Simulation summary

GaO<sub>7</sub>ScSi<sub>2</sub> (space group C2); PBE; G<sub>H</sub> 68.67 GPa; Hill Young's modulus E<sub>H</sub> 180.3 GPa; Poisson's ratio ν<sub>H</sub> in the Hill approximation 0.313; isotropic aggregate V<sub>P</sub> 8.123 km/s; polycrystalline shear wave velocity 4.240 km/s
GeSiW (space group C2/m); MACE-MPA-0 (machine-learned potential); G<sub>H</sub> 162.7 GPa; Hill Young's modulus E<sub>H</sub> 396.2 GPa; Poisson's ratio ν<sub>H</sub> in the Hill approximation 0.218; isotropic aggregate V<sub>P</sub> 6.409 km/s; polycrystalline shear wave velocity 3.850 km/s; Debye characteristic temperature from elastic data 521.7 K
C<sub>4</sub>Hf<sub>3</sub>Zr (space group Pm-3m), on the lattice of Hf3TaC4; MACE-MPA-0 (machine-learned potential); G<sub>H</sub> 220.4 GPa; Hill Young's modulus E<sub>H</sub> 539.5 GPa; elastic stiffness coefficient c<sub>11</sub> 651.5 GPa; elastic stiffness coefficient c<sub>12</sub> 163.1 GPa; elastic stiffness coefficient c<sub>44</sub> 205.8 GPa; Poisson's ratio ν<sub>H</sub> in the Hill approximation 0.224
HgLiNa (space group P-6m2); SevenNet-0 (machine-learned potential); G<sub>H</sub> 6.27 GPa; Hill Young's modulus E<sub>H</sub> 16.13 GPa; elastic stiffness coefficient c<sub>11</sub> 25.17 GPa; elastic stiffness coefficient c<sub>12</sub> 8.91 GPa; elastic stiffness coefficient c<sub>13</sub> 7.20 GPa; elastic stiffness coefficient c<sub>33</sub> 18.58 GPa
TaTi2VSi4 (space group Pmm2); PET-OMAD-S (machine-learned potential) (remark: doubtful: it relaxed to a cell whose proportions differ from the given one's by over 8%); G<sub>H</sub> 53.05 GPa; Hill Young's modulus E<sub>H</sub> 142.4 GPa
Ti2NbRu4Al (space group R-3m); PET-OMat-S (machine-learned potential); G<sub>H</sub> 109.5 GPa; Hill Young's modulus E<sub>H</sub> 280.1 GPa; elastic stiffness coefficient c<sub>11</sub> 353.0 GPa; elastic stiffness coefficient c<sub>12</sub> 135.4 GPa; elastic stiffness coefficient c<sub>13</sub> 145.8 GPa; elastic stiffness coefficient c<sub>33</sub> 339.2 GPa
Ga3LuO6 (space group Cm); MACE-MPA-0 (machine-learned potential); G<sub>H</sub> 56.32 GPa; Hill Young's modulus E<sub>H</sub> 148.1 GPa
rock-salt CdS (space group Fm-3m); PBE; G<sub>H</sub> 34.75 GPa; Hill Young's modulus E<sub>H</sub> 89.91 GPa; elastic stiffness coefficient c<sub>11</sub> 122.1 GPa; elastic stiffness coefficient c<sub>12</sub> 47.82 GPa; elastic stiffness coefficient c<sub>44</sub> 33.24 GPa [observed: CdS (P63mc): Young's modulus = 45 GPa; CdS (hexagonal, P63mc): shear modulus = 15 GPa (293 K, polycrystal average from single-crystal data)]
beta-O<sub>7</sub>Si<sub>2</sub>Y<sub>2</sub>; PET-OMAD-S (machine-learned potential); G<sub>H</sub> 59.31 GPa; Hill Young's modulus E<sub>H</sub> 156.0 GPa; Poisson's ratio ν<sub>H</sub> in the Hill approximation 0.315; isotropic aggregate V<sub>P</sub> 7.380 km/s; polycrystalline shear wave velocity 3.835 km/s; Debye characteristic temperature from elastic data 544.1 K [observed: shear modulus = 65 GPa, Young's modulus = 170 GPa, Poisson's ratio = 0.32]
SiS2 (space group P3221); PBEsol; G<sub>H</sub> 16.86 GPa; Hill Young's modulus E<sub>H</sub> 43.51 GPa; elastic stiffness coefficient c<sub>11</sub> 47.20 GPa; elastic stiffness coefficient c<sub>12</sub> 29.10 GPa; elastic stiffness coefficient c<sub>13</sub> 14.27 GPa
Mo<sub>3</sub>Ta<sub>3</sub>W (space group R3m); PET-OMat-S (machine-learned potential); G<sub>H</sub> 82.73 GPa; Hill Young's modulus E<sub>H</sub> 222.0 GPa; elastic stiffness coefficient c<sub>11</sub> 338.0 GPa; elastic stiffness coefficient c<sub>12</sub> 179.7 GPa; elastic stiffness coefficient c<sub>13</sub> 185.2 GPa; elastic stiffness coefficient c<sub>33</sub> 329.6 GPa
InLiO (space group P4/mmm); MACE-MPA-0 (machine-learned potential); G<sub>H</sub> 31.23 GPa; Hill Young's modulus E<sub>H</sub> 81.80 GPa; largest normal-mode wavenumber at the simulation cell's Brillouin-zone center 362.2 1/cm; Poisson's ratio ν<sub>H</sub> in the Hill approximation 0.310; isotropic aggregate V<sub>P</sub> 4.494 km/s; polycrystalline shear wave velocity 2.359 km/s
Cu<sub>6</sub>GaSn (space group Pmm2); PET-OMAD-S (machine-learned potential); G<sub>H</sub> 45.85 GPa; Hill Young's modulus E<sub>H</sub> 122.4 GPa; Poisson's ratio ν<sub>H</sub> in the Hill approximation 0.335; isotropic aggregate V<sub>P</sub> 4.492 km/s; polycrystalline shear wave velocity 2.237 km/s; Debye characteristic temperature from elastic data 318.6 K
CdS<sub>3</sub>Se<sub>2</sub>Zn<sub>4</sub> (space group R3m); PET-MAD-S 1.6 (machine-learned potential); G<sub>H</sub> 26.58 GPa; Hill Young's modulus E<sub>H</sub> 70.19 GPa; elastic stiffness coefficient c<sub>11</sub> 101.8 GPa; elastic stiffness coefficient c<sub>12</sub> 48.46 GPa; elastic stiffness coefficient c<sub>13</sub> 40.66 GPa; elastic stiffness coefficient c<sub>33</sub> 123.2 GPa
Cu<sub>2</sub>NbZr (space group Amm2); PET-OMat-S (machine-learned potential); G<sub>H</sub> 16.07 GPa; Hill Young's modulus E<sub>H</sub> 46.24 GPa; Poisson's ratio ν<sub>H</sub> in the Hill approximation 0.439; isotropic aggregate V<sub>P</sub> 4.316 km/s; polycrystalline shear wave velocity 1.424 km/s; Debye characteristic temperature from elastic data 190.3 K
CoGa<sub>4</sub> (space group Im-3m); MACE-MPA-0 (machine-learned potential); G<sub>H</sub> 47.10 GPa; Hill Young's modulus E<sub>H</sub> 120.0 GPa; elastic stiffness coefficient c<sub>11</sub> 147.3 GPa; elastic stiffness coefficient c<sub>12</sub> 58.78 GPa; elastic stiffness coefficient c<sub>44</sub> 49.12 GPa; largest normal-mode wavenumber at the simulation cell's Brillouin-zone center 280.0 1/cm